Calculations on PbKCsF$_{6}$ (space group No. 149) with PBEsol yield a formation energy of -2.42 eV per atom.
With r2SCAN, we obtain for orthorhombic Ga$_{2}$Se$_{3}$ a density of 4.939 g/cm³, a mean distance to the nearest neighbour of 2.381 Å, a lattice constant a of 3.856 Å, a lattice constant b of 11.65 Å, a lattice constant c of 5.633 Å and a mean distance from the Se site to its first shell of neighbours of 2.428 Å.
Calculations on RhTiAs (space group No. 216) with PET-OMAD-S (machine-learned potential) yield a volume of 16.5 Å³ per atom. As measured, RhTiAs (Pnma) has a volume of 14.88 Å³/atom (diffraction).
With HSE06, we obtain for Pb$_{2}$CaTeO$_{6}$ (space group No. 12) (remark: without LO-TO splitting) a highest zone-center phonon frequency of 741 cm⁻¹.
With DD-RSH-CAM, we obtain for zinc blende Si$_{0.5}$Ge$_{0.5}$ (uniaxially strained by +3.6% along [001]) a calculated smallest direct gap of 2.042 eV.
With PBEsol, we obtain for ordered Sc$_{0.25}$Ga$_{0.5}$Al$_{0.25}$N (space group No. 156) (remark: without LO-TO splitting) a highest zone-center phonon frequency of 757 cm⁻¹.
Calculations on GaSb (space group No. 166) with PBEsol yield a volume of 28.8 Å³ per atom.
With r2SCAN, we obtain for Au$_{3}$Pt (space group No. 12) ((001) in-plane biaxial strain of +1.2%) a longest distance from Pt to its first shell of neighbours of 2.975 Å and a strain normal to the (001) plane of -1.849 %.
With revTPSS, we obtain for B2 TiRu (space group Pm-3m) a volume of 14.3 Å³ per atom. When it is measured, the volume is 14.42 Å³/atom (diffraction).
Calculations on delafossite InAgO$_{2}$ (space group No. 166) with HSE06 yield a calculated smallest direct gap of 2.614 eV. When InAgO2 (R-3m) is measured, the smallest direct gap is 3.0 eV (3-layer polytype, powder, diffuse reflectance).
Calculations on AgCuAl (space group P-3m1) with r2SCAN yield a density of 7.616 g/cm³, a mean distance to the nearest neighbour of 2.643 Å, a lattice constant a of 4.325 Å, a lattice constant c of 5.340 Å and a mean distance from the Ag site to its 14 nearest neighbours of 2.834 Å.
Calculations on Pd$_{2}$Pt$_{8}$WCr (space group No. 69) with PBEsol+DMFT yield a largest lasting moment of a d shell in the paramagnet of 2.095 μB, a largest instantaneous moment of a d shell of 2.856 μB and a mass enhancement of the quasiparticles of 1.761.
With HSE06, we obtain for AlZn$_{3}$Sr (space group No. 107) a volume of 21.2 Å³ per atom.
With SevenNet-0 (machine-learned potential), we obtain for ordered AlP$_{0.5}$As$_{0.375}$Sb$_{0.125}$ (space group No. 156) (uniaxially strained by -0.75% along [11-20]) an energy relative to the unstrained cell of 0.350 meV/atom and a uniaxial stress, positive in tension of -0.651 GPa.
With r2SCAN, we obtain for RhRuBaP$_{2}$ (space group No. 119) a formation energy of -1.13 eV per atom.
Calculations on VKBrCl$_{5}$ (space group No. 44) with HSE06 (remark: doubtful: the cell and its end members may not have kept one structure) yield an energy of mixing from KVCl6 and KVBr6 in the F-43m structure of 0.469 meV/atom.